Calculations on KTl3Zn2F8 (space group P-3m1) with r2SCAN yield a calculated lowest direct energy gap with spin–orbit effects of 4.20 eV.
With r2SCAN, we obtain for Ra<sub>3</sub>In<sub>2</sub>O<sub>6</sub> (space group I4/mmm) a calculated lowest direct energy gap with spin–orbit effects of 1.50 eV.
Calculations on C<sub>20</sub>H<sub>16</sub>Cl<sub>2</sub>N<sub>4</sub>O<sub>8</sub>Pt (space group P-1) with r²SCAN+rVV10 yield a calculated lowest direct energy gap with spin–orbit effects of 2.67 eV.
Calculations on Cs3BiF6 (space group P21/c) with r2SCAN yield a calculated lowest direct energy gap with spin–orbit effects of 4.52 eV.
Calculations on Na<sub>2</sub>LaNpO<sub>6</sub> (space group P2<sub>1</sub>/c) with r2SCAN yield a calculated lowest direct energy gap with spin–orbit effects of 1.05 eV.
With r2SCAN, we obtain for Na<sub>2</sub>UO<sub>2</sub>Se<sub>2</sub> (space group C2/m) a calculated lowest direct energy gap with spin–orbit effects of 0.88 eV.
With r²SCAN+rVV10, we obtain for Mg2Al2Te2Se3 (space group P-3m1) a calculated lowest direct energy gap with spin–orbit effects of 2.54 eV.
With r²SCAN+rVV10, we obtain for Cs<sub>2</sub>InAcBr<sub>6</sub> (space group P2<sub>1</sub>/c) a calculated lowest direct energy gap with spin–orbit effects of 3.38 eV.
With r²SCAN+rVV10, we obtain for PbGe2Cl6 (space group C2/c) a calculated lowest direct energy gap with spin–orbit effects of 3.28 eV.
With r²SCAN+rVV10, we obtain for KPb<sub>2</sub>InBr<sub>6</sub> (space group R3) a calculated lowest direct energy gap with spin–orbit effects of 1.90 eV.
With r2SCAN, we obtain for Y<sub>2</sub>WO<sub>6</sub> (yttrium oxytungstate) (space group P4<sub>2</sub>/mnm) a calculated lowest direct energy gap with spin–orbit effects of 3.03 eV.
Calculations on LiInSn<sub>2</sub>Cl<sub>6</sub> (space group R3) with r²SCAN+rVV10 yield a calculated lowest direct energy gap with spin–orbit effects of 2.59 eV.
With r2SCAN, we obtain for Ca<sub>7</sub>SnN<sub>6</sub> (space group Ibam) a calculated lowest direct energy gap with spin–orbit effects of 1.67 eV.
Calculations on HgIn2Te3Se (space group P1) with r²SCAN+rVV10 yield a calculated lowest direct energy gap with spin–orbit effects of 0.70 eV.
With r²SCAN+rVV10, we obtain for K5PaSe5 (space group C2/m) a calculated lowest direct energy gap with spin–orbit effects of 1.58 eV.
Calculations on CsBi(SeO<sub>4</sub>)<sub>2</sub> (space group R-3) with r2SCAN yield a calculated lowest direct energy gap with spin–orbit effects of 3.50 eV.
With r2SCAN, we obtain for RaSi<sub>4</sub>O<sub>9</sub> (space group P-6c2) a calculated lowest direct energy gap with spin–orbit effects of 5.11 eV.
With r²SCAN+rVV10, we obtain for K<sub>2</sub>TlCaBr<sub>5</sub> (space group Cmc2<sub>1</sub>) a calculated lowest direct energy gap with spin–orbit effects of 3.01 eV.
Calculations on KTlAl<sub>2</sub>I<sub>8</sub> (space group R-3) with r²SCAN+rVV10 yield a calculated lowest direct energy gap with spin–orbit effects of 3.43 eV.
With r2SCAN, we obtain for CsBi(CO3)2 (space group C2/c) a calculated lowest direct energy gap with spin–orbit effects of 3.88 eV.
With r2SCAN, we obtain for Ra3Ti2O7 (space group I4/mmm) a calculated lowest direct energy gap with spin–orbit effects of 2.05 eV.
When C16H22Br6F2N2Sn (P-1) is measured, the optical gap is 2.58 eV. With r²SCAN+rVV10, we obtain for C16H22Br6F2N2Sn (space group P-1) a calculated lowest direct energy gap with spin–orbit effects of 2.47 eV.
With r2SCAN, we obtain for Rb<sub>2</sub>CdSnO<sub>4</sub> (space group I-4) a calculated lowest direct energy gap with spin–orbit effects of 2.23 eV.
Calculations on Li2SrSnSe4 (space group I-42m) with r²SCAN+rVV10 yield a calculated lowest direct energy gap with spin–orbit effects of 2.05 eV.
Calculations on CaBiSbO<sub>6</sub> (space group P-31c) with r2SCAN yield a calculated lowest direct energy gap with spin–orbit effects of 2.37 eV.
With r²SCAN+rVV10, we obtain for PtTeCl2 (space group P21/m) a calculated lowest direct energy gap with spin–orbit effects of 1.87 eV.
With r2SCAN, we obtain for CsTlSbF<sub>5</sub> (space group Cmcm) a calculated lowest direct energy gap with spin–orbit effects of 4.39 eV.
With r2SCAN, we obtain for KNaReH<sub>9</sub> (space group Pnma) a calculated lowest direct energy gap with spin–orbit effects of 5.73 eV.
Calculations on C<sub>8</sub>H<sub>10</sub>Br<sub>3</sub>NO<sub>8</sub>Pb (space group P-1) with r²SCAN+rVV10 yield a calculated lowest direct energy gap with spin–orbit effects of 2.99 eV.
With r2SCAN, we obtain for Ca<sub>2</sub>ZnWO<sub>6</sub> (space group C2/m) a calculated lowest direct energy gap with spin–orbit effects of 3.30 eV.
With r²SCAN+rVV10, we obtain for Cs<sub>3</sub>CeAc<sub>3</sub>Te<sub>8</sub> (space group R-3m) a calculated lowest direct energy gap with spin–orbit effects of 0.63 eV.
Calculations on RbKReH<sub>9</sub> (space group Pnma) with r2SCAN yield a calculated lowest direct energy gap with spin–orbit effects of 5.47 eV.